PET-MAD-S 1.6 (machine-learned potential) predicts that CsCl-type RuAl (+1.5% shear strain between [001] and [110]) has an energy relative to the unstrained structure of 1.214 meV per atom and a shear stress τ of 1.913 GPa.
DFT (r2SCAN) gives FrPdO2 in Cmcm a mean atomic volume of 25.3 A^3/atom.
DFT-LDA predicts that ScIn2Ga2N5 in Imm2 has an orientationally averaged effective hole mass (harmonic average) of 0.634 mₑ.
hybrid DFT (HSE06) predicts that SrMgAu₂Sn in I4̄m2, No. 119 has a DOS near EF (about ±0.2 eV) of 0.436 states/eV per atom, a shear modulus (VRH average) of 21.14 GPa, an E_Hill of 57.01 GPa, a C11 of 94.68 GPa, a C12 of 33.20 GPa and a C13 of 55.49 GPa.
r2SCAN-L gives TaWGeSi3 in P4mm (+1.6% biaxial strain in the (100) plane) a DOS near EF (about ±0.2 eV) of 0.241 states/eV per atom.
DFT (PBEsol) gives CsCdP in P4/nmm, No. 129 an E_form of -0.36 eV atom⁻¹.
DFT (r2SCAN) gives MgLa₂HfO₆ in R3̄, No. 148 a unit-cell edge length a of 5.718 Å, a c of 13.75 Å, a volumetric mass density of 7.377 g/cm³ and an average nearest-neighbour interatomic distance of 2.125 Å.
DFT (r2SCAN) predicts that Be₄Se₃O in P4̄3m, No. 215 (on the lattice of Be4S3O) has an average nearest-neighbour interatomic distance of 1.850 Å and an average distance from the Se site to its 4 nearest neighbors of 2.118 Å.
As measured, PtGe (Pnma) has a volume of 16.14 Å³/atom (diffraction). DFT (r2SCAN) predicts that PtGe in P213 has a mean atomic volume of 16.5 A^3/atom.
DFT (r2SCAN) gives CdGa₂SnAs₄ in I4̄2m, No. 121 a lowest Γ-point phonon frequency excluding acoustic modes (imaginary reported as negative) of 59.94 cm⁻¹, a mean κ_lat (T = 300 K) of 11.85 W m-1 K-1, an in-plane (⊥ c) lattice thermal conductivity at 300 K of 12.02 W m-1 K-1, a phonon thermal conductivity along the c-axis at 300 K of 11.50 W m-1 K-1 and a mean κ_lat of the monoisotopic crystal at T = 300 K of 12.09 W m-1 K-1.
hybrid DFT (HSE06) predicts that YTiSe in P4/nmm, No. 129 has a computed energy band gap of 0.00 eV.
Experimentally, Mn2B (I4/mcm) has a volume of 9.29 Å³/atom (diffraction). SevenNet-0 (machine-learned potential) gives Mn2B in I4/mcm a mean atomic volume of 8.8 A^3/atom.
PET-OMAD-S (machine-learned potential) gives Na₂MgSnTe₄ in P2/m, No. 10 a lowest Γ-point phonon frequency excluding acoustic modes (imaginary reported as negative) of 27.78 cm⁻¹.
DFT (PBEsol) gives HfZrGe₂O₈ in I4̄m2, No. 119 (-1.5% biaxial strain in the (100) plane) (remark: without LO-TO splitting) an ω_max(Γ) of 921 cm⁻¹.
hybrid DFT (HSE06) predicts that LiBiSSe in R3m has a computed minimum direct band gap of 1.820 eV.
HSEsol gives InBNP in R3m, No. 160 (at 10 GPa) a mean atomic volume of 12.7 A^3/atom.